crystal  symmetry  system  theory  remark  result  experiment
CsK2Au2  Cmc21, #36  (1 0 0)-oriented surface, film thickness 10.3 Å  HSE06 hybrid DFT  doubtful: it includes the strain energy of another functional's geometry  surface energy σ 0.17 J/m²  -
AuCu5  P-62m, #189  (10-10)-oriented surface, film thickness 3.9 Å  r2SCAN+SOC  doubtful: it includes the strain energy of another functional's geometry  surface energy σ 1.61 J/m²  -
Co3Ga3Ge  R-3m, #166  Co_Ge[0] defect, 28-atom supercell  r2SCAN meta-GGA  -  density of states within about 0.4 eV of the Fermi energy 0.438 states/eV per atom; degree of spin polarisation around EF 3.65 %; net magnetic moment of the simulation cell (spin only) 8.661 μ_B; largest single-site spin moment (m_max) 1.978 μ_B  -
La3AgO6  P2/m, #10  (1 1 0)-oriented surface, film thickness 12.7 Å  r2SCAN+D3(BJ)-ATM  doubtful: it includes the strain energy of another functional's geometry  surface energy σ 0.89 J/m²  -
purple plague (AuAl2)  -  -  vdW-DF-C09  -  density of states within about 0.4 eV of the Fermi energy 0.293 states/eV per atom  -
ordered Ta0.5Nb0.5WSe4  P3m1, #156  V_Se[0] defect (site 2 of 8), 36-atom cell, chemical potentials of the pure elements  rVV10  -  defect formation energy 3.25 eV  -
SrLa2P  Cm, #8  V_P[0] defect, 36-atom cell, chemical potentials of the pure elements  GGA-PBEsol  -  defect formation energy 3.95 eV  -
ordered In0.25Ga0.75As  I-42m, #121  Al_Ga defect (site 2 of 2), 1 in every 12 substituted  GGA-PBEsol  -  calculated largest spacing between adjacent energy levels near the Fermi level 0.220 eV; calculated HOMO-LUMO energy gap ΔEHL 0.220 eV  In0.25Ga0.75As (alloy, F-43m): band gap = 1.18 eV (film, strained on GaAs, optical measurement)
Ga3AlP2Sb2  R3m  (11-20) surface, 6.1 Å film  r2SCAN meta-GGA  -  ionization potential 5.21 eV  -
Ru2IrO6  P-3m1  -  GGA-PBEsol  -  bulk modulus K 318 GPa  -
SnSiGe2  Pmc21  (010) surface, 14.2 Å film, hydrogen-capped  HSE06 hybrid DFT  doubtful: it includes the strain energy of another functional's geometry  surface energy referenced to the bulk and molecular H2 0.340 J/m²  -
CaLaPTe  R3m, #160  -  r2SCAN meta-GGA  -  lattice parameter along the a axis 4.385 Å; lattice constant c 21.73 Å  -
Ti3Nb2C2N3  I4/mmm, #139  B_N defect (next to 2 Nb and 4 Ti), 1 in every 15 substituted  r2SCAN+D3(BJ)-ATM  -  density of states within about 0.4 eV of the Fermi energy 0.366 states/eV per atom  -
δ-WN  P-6m2  Ag substituting for W, 1 in 18  r2SCAN meta-GGA  -  lattice parameter along the a axis 2.861 Å; lattice constant c 2.916 Å; average of the 6 shortest interatomic distances from the doping site 2.360 Å; atomic volume change ΔΩ/Ω0 1.495 %  -
SrZnGa2Sn  Imm2, #44  V_Ga[0] defect (5-fold site), 25-atom supercell  r2SCAN+rVV10  -  density of states within about 0.4 eV of the Fermi energy 0.291 states/eV per atom  -
Au6Ag5Ge  C2/m, #12  (0 1 0)-oriented surface, film thickness 4.3 Å  HSE06 hybrid DFT  -  workfunction 4.47 eV  -
Sc4Pt2AgZn  R-3m, #166  (11-20)-oriented surface, film thickness 9.3 Å  r2SCAN meta-GGA  -  mean distance to the closest neighbouring atom 2.738 Å; film thickness t from the outermost nuclear positions 7.152 Å; min. internuclear distance 2.621 Å  -
Ga4AlAsSb4  R3m  Pb substituting for Al, 1 in 4  GGA-PBEsol  -  substitution energy E_sub 1.22 eV  -
VW5Mo6  Immm, #71  (0 0 1)-oriented surface, film thickness 13.3 Å  GGA-PBEsol  -  surface energy σ 3.31 J/m²  -
ordered Ta0.25Nb0.75O2F  Pmm2, #25  -  SevenNet-0 (machine-learned potential)  -  volume per atom 15.9 Å³ per atom  -
HfMn4As2  P42/mnm  (100) surface, 10.4 Å film  GGA-PBEsol  doubtful  density of states within about 0.2 eV of the Fermi energy 0.720 states/eV per atom; degree of spin polarisation around EF 5.61 %; largest single-site spin moment (m_max) 3.360 μ_B  -
trigonal Ge4Sb2Te7  -  -  rVV10  -  calculated largest spacing between adjacent energy levels near the Fermi level 0.381 eV; calculated HOMO-LUMO energy gap ΔEHL 0.381 eV  -
CaYAuAg  F-43m, #216  (1 1 0)-oriented surface, film thickness 5.0 Å  r2SCAN meta-GGA  -  surface energy σ 0.80 J/m²  -
SrIn5  Cmmm, #65  (1 0 0)-oriented surface, film thickness 9.4 Å  HSE06 hybrid DFT  -  workfunction 3.68 eV  -
Ti6RuFe  I4/mmm  (100) surface, 6.3 Å film  HSE06 hybrid DFT  -  density of states within about 0.2 eV of the Fermi energy 0.763 states/eV per atom  -
Mg3Sc2Au2Zn  P-4m2  -  r2SCAN meta-GGA  -  density of states within about 0.4 eV of the Fermi energy 0.459 states/eV per atom  -
CaTiNbIr2  I-4m2, #119  V_Nb[0] defect, 25-atom cell, chemical potentials of the pure elements  r2SCAN+SOC  -  defect formation energy 3.20 eV  -
CrPt6Ni  P4/mmm  -  PBEsol+DMFT  -  largest local d moment surviving at long times in the paramagnet 3.295 μ_B; instantaneous d-shell moment (maximum over sites) 3.598 μ_B  -
KAg3Cl5F  Amm2, #38  -  GGA-PBEsol  -  volume per atom 23.4 Å³ per atom  -
MgLa2  Cmcm  (100) surface, 5.7 Å film  HSE12s  doubtful: it includes the strain energy of another functional's geometry  surface energy σ 0.80 J/m²  -
Ta3Pd  Cmmm, #65  (1 0 0)-oriented surface, film thickness 5.2 Å  mBEEF  doubtful: it includes the strain energy of another functional's geometry  surface energy σ 2.52 J/m²  -
CaCO3-IIIb  P-1  -  MACE-MPA-0 (machine-learned potential)  -  volume per atom 12.6 Å³ per atom  CaCO3 (R-3c): volume = 12.27 Å³/atom (diffraction)